Simulation summary

Task: estimate the PBE result for Mn3S4 in Fd-3m (+2.4% biaxial strain in the (111) plane).
Answer: net moment 0.43 μB per atom

Task: estimate the PBEsol result for Al2CoO4 spinel (+2.4% equibiaxial strain in (001)).
Answer: net moment 0.00 μB per atom

Task: estimate the PBEsol result for filled skutterudite CaFe4Sb12.
Answer: net moment 0.11 μB per atom

Task: estimate the PBE result for a sheet of Cr2I2ClBr3 (+0.5% biaxial strain in its plane).
Answer: net moment 0.75 μB per atom

Q: What does PBEsol give for FeRu in Pm-3m, no. 221 (remark: not the ground state)?
A: The net moment is 1.40 μB per atom.

Measurements on unstrained GeMn3 (D0_22, I4/mmm) find a saturation moment per atom of 0.23 μB (298 K, composition Mn3.4Ge).
Q: What does RPBE give for GeMn3 in Pm-3m, no. 221 (same cell size and shape as Ni3Ge)?
A: The net moment is 1.28 μB per atom.

Task: estimate the PBEsol result for Ge2Ni2Pd3SiV in Pm, no. 6 (+2.4% equibiaxial strain in (001)).
Answer: net moment 0.14 μB per atom

Experimentally, Fe2GeMn (alloy, P63/mmc) has a saturation moment per atom of 1.275 μB (10 K, SQUID magnetometry up to 5 T).
Q: What does PBE give for Fe2GeMn in Fm-3m, no. 225 (remark: not the ground state)?
A: The net moment is 0.75 μB per atom.

Q: What does r2SCAN give for TaVSn2S6TeSe in P3m1 (+0.8% biaxial strain in the (0001) plane)?
A: The net moment is 0.10 μB per atom.

Task: estimate the PBE+U result for Cu2CrOF4 in Cmcm.
Answer: net moment 0.25 μB per atom

Task: estimate the PBE result for Ba2FeO6Sn in P4/mmm, no. 123 ([001] axis strained uniaxially by -0.75%).
Answer: net moment 0.37 μB per atom

Task: estimate the PBE result for Fe5Ni in C2/m, no. 12.
Answer: net moment 2.27 μB per atom

Task: estimate the r2SCAN result for Cd2Co3N2Ni3 in Pmmm, no. 47 ([100] axis strained uniaxially by +3%).
Answer: net moment 0.49 μB per atom

Q: What does LAK give for Sr2TiRuO6 in I4/m (+1.6% biaxial strain in the (001) plane, other dimensions held)?
A: The net moment is 0.20 μB per atom.

Task: estimate the LDA result for La2MnCoSi2 in P-4m2 (+2% biaxial strain in the (001) plane).
Answer: net moment 0.00 μB per atom

Q: What does BLYP give for CdMn2O6Sn in R3, no. 146 (same cell size and shape as CoMn2SnO6)?
A: The net moment is 0.80 μB per atom.

Q: What does PBEsol give for ZrTi2CrC4 in C2/m?
A: The net moment is 0.15 μB per atom.

Q: What does r2SCAN give for HfSSe3V in P3m1, no. 156 ((10-10)-layered antiferromagnetic order)?
A: The net moment is 0.00 μB per atom.

Task: estimate the vdW-DF-cx result for NiZn in R-3m, no. 166 (same cell size and shape as CuZn).
Answer: net moment 0.00 μB per atom

Task: estimate the AM05+SOC result for CsCl-type MnZn.
Answer: net moment 0.00 μB per atom

Task: estimate the PBE result for F4MnNa in P2_1/c, no. 14 (ε_biax = +3% in the (001) plane, all other strains zero).
Answer: net moment 0.67 μB per atom

Q: What does PBEsol give for GeMnTe4Tl2 in I-42m, no. 121 (+2.4% equibiaxial strain in (001))?
A: The net moment is 0.00 μB per atom.

Experimentally, CoFe2O4 (spinel, Fd-3m) has a saturation moment per atom of 0.529 μB (0 K).
Q: What does PBE give for CoFe2O4 in F-43m, no. 216?
A: The net moment is 1.16 μB per atom.

Q: What does WC give for AlCo2Ni in Pmmm, no. 47?
A: The net moment is 0.65 μB per atom.

Q: What does r2SCAN give for GdO in R3m, no. 160?
A: The net moment is 0.00 μB per atom.

Q: What does WC give for antifluorite Cl6K2Re?
A: The net moment is 0.33 μB per atom.

Task: estimate the PBE result for AuCrO2 in R-3m, no. 166 (same cell size and shape as AgCrO2).
Answer: net moment 0.75 μB per atom

Q: What does PBEsol give for Mn6ScSi3Sn3 in P-6m2, no. 187 (ε_biax = +2.4% in the (0001) plane, all other strains zero)?
A: The net moment is 0.91 μB per atom.

Q: What does r2SCAN give for Bi4GdLa3Pt4 in P-43m, no. 215 ([001] axis strained uniaxially by -0.75%)?
A: The net moment is 0.59 μB per atom.

Q: What does LAK give for I6K3Mo in Fm-3m, no. 225 (same cell size and shape as K3MoBr6)?
A: The net moment is 0.30 μB per atom.

Task: estimate the RPBE result for CsCl-type CoHf.
Answer: net moment 0.45 μB per atom

Q: What does PBEsol give for CdCl2-type Cl2Ni (at a pressure of 1.5 GPa)?
A: The net moment is 0.67 μB per atom.